Computed values

At the HSE06+D3 level, CuV2S4 (Fd-3m) shows a magnetization M of 0.44 μB/atom.
According to HSE06+D3, zinc-blende CdS (F-43m) has a cell volume per atom of 24.5 Å³/atom. Experimentally, it has a volume of 24.81 Å³/atom (diffraction).
According to HSEsol, bct indium has a cell volume per atom of 25.4 Å³/atom. In the lab, it shows a volume of 26.02 Å³/atom (diffraction).
According to RPBE, Ruddlesden-Popper strontium orthotitanate has an a-axis length of 3.961 Å and a c of 12.774 Å. Experimentally, it has a = 3.88, c = 12.6 Å (K2NiF4 type, X-ray diffraction).